First-principles data

compound & space group & system & functional & volume [A^3/atom] & experiment \\
\hline
Pd2Cu3In2 & C2/m & - & DFT-PBEsol & 15 & - \\
orthorhombic CuAgAl$_2$Te$_4$ & Ama2 & - & PET-MAD-S 1.6 (machine-learned potential) & 29 & - \\
cubic CsHgCl3 & Pm-3m & - & MACE-MPA-0 (machine-learned potential) & 32 & volume = 32.20 Å³/atom (diffraction) \\
Ag2CuNTe4 & I-4 & - & r2SCAN+SOC & 25 & - \\
rhombohedral HfZr$_3$S$_6$Se$_2$ & R$\bar{3}$m & - & WC & 23 & - \\
tetragonal LaAu$_2$ZnPb & P4/nmm & - & MACE-MPA-0 (machine-learned potential) & 25 & - \\
tetragonal ScTaN$_2$O & P4mm & under 10 GPa pressure & DFT (r2SCAN) & 13 & - \\
trigonal La$_2$STeH$_2$ & P$\bar{3}$m1 & +1% uniaxial deformation along [1$\bar{1}$00] & DFT (r2SCAN) & 21 & - \\